Computed values

At the HSE level, CsCl-type CuTi shows a cell volume per atom of 14.4 Å^3/atom. When CuTi (P4/mmm) is measured, the volume is 14.08 Å³/atom (diffraction).

According to r²SCAN, monoclinic Li<sub>2</sub>SSnTe<sub>3</sub>Zn [Cm] has a cell volume per atom of 28.3 Å^3/atom.

At the LAK level, WC-type TeZr (+0.75% uniaxial deformation along [11-20]) shows a cell volume per atom of 25.2 Å^3/atom. When unstrained TeZr (P-6m2) is measured, the volume is 23.68 Å³/atom (diffraction).

According to BEEF-vdW, trigonal Al<sub>6</sub>AsP<sub>5</sub> [P3m1] has a cell volume per atom of 21.3 Å^3/atom.

According to PBEsol+D3, CaMgBiI [R-3m] has a cell volume per atom of 32.8 Å^3/atom.

According to OFR2, orthorhombic AuNb<sub>2</sub>Pt [Cmmm] has a cell volume per atom of 16.4 Å^3/atom.

According to HSE, orthorhombic GeInLa<sub>2</sub>Zn<sub>2</sub> [Amm2] has a cell volume per atom of 24.6 Å^3/atom.

According to r²SCAN+D3(BJ)-ATM, tetragonal InSb [I4<sub>1</sub>/amd] has a cell volume per atom of 26.7 Å^3/atom. Experimentally, InSb (F-43m) has a volume of 34.12 Å³/atom (diffraction).